* GeSn4C in P3m1, #156: r2SCAN meta-GGA average volume per atom 26.5 Å³ per atom
* rutile-type WO2, under biaxial strain of -2% in the (110) plane: DFT (PBEsol) average volume per atom 10.5 Å³ per atom [experiment: unstrained WO2 (P21/c): volume = 11.09 Å³/atom (diffraction)]
* ZrS2, two-dimensional structure, uniaxially strained by +4% along a shortest lattice vector: r²SCAN+rVV10 E_vac − E_CBM 5.19 eV
* HfTa3Si4 in Pmma, #51, at p = 1.5 GPa: DFT-LDA distance from Hf to its farthest first-shell neighbor 3.011 Å, volumetric change -0.873 %
* W2N in I41/amd, #141: rev-vdW-DF2 density of states N(E) averaged over approximately EF ± 0.2 eV 0.557 states/eV per atom
* HfZr2Nb2N5 in R3m, #160, under biaxial strain of -1.6% in the (0001) plane: r2SCAN meta-GGA a-axis lattice constant 3.135 Å, c lattice constant 39.55 Å, calculated density 9.127 g cm⁻³, avg. NN distance rNN 2.226 Å, strain perpendicular to the (0001) plane 1.528 %
* ordered Zn0.5Cd0.5Te in P-4m2, #115, (001) biaxial strain, ε∥ = +3.6%, ε⊥ = 0: r2SCAN meta-GGA (remark: without LO-TO splitting) maximum zone-center phonon frequency (no LO-TO splitting) 152 cm^-1
* fcc Tl, +4.5% shear, axes [001] and [110]: rSCAN calculated Eg 0.00 eV [experiment: unstrained Tl (P63/mmc): band gap = 0 eV (a metal, no gap)]
* GaAlPSb in R3m, #160: r2SCAN meta-GGA (remark: doubtful: it includes the strain energy of another functional's geometry) enthalpy of formation -0.39 eV per atom
* Rh in Fm-3m: CHGNet 0.3.0 (machine-learned potential) polycrystalline longitudinal sound velocity 5.012 km/s, transverse sound velocity vt of the polycrystalline aggregate 2.159 km/s, Debye temperature derived from elastic moduli 299.7 K [experiment: longitudinal speed of sound = 6190 m/s, or 6.19 km/s (fcc, 293 K), transverse speed of sound = 3465 m/s (polycrystal, 293 K), Debye temperature = 480 K (low-temperature value)]
* Si2GeN4 in P21/m: DFT (PBE) average volume per atom 11.3 Å³ per atom
* Cd4Zn3Se7 in Imm2, #44: DFT (PBE) calculated density 5.264 g cm⁻³, avg. NN distance rNN 2.562 Å, a-axis lattice constant 4.231 Å, b 29.94 Å, c lattice constant 5.970 Å, average distance from the Se site to its 4 nearest neighbors 2.602 Å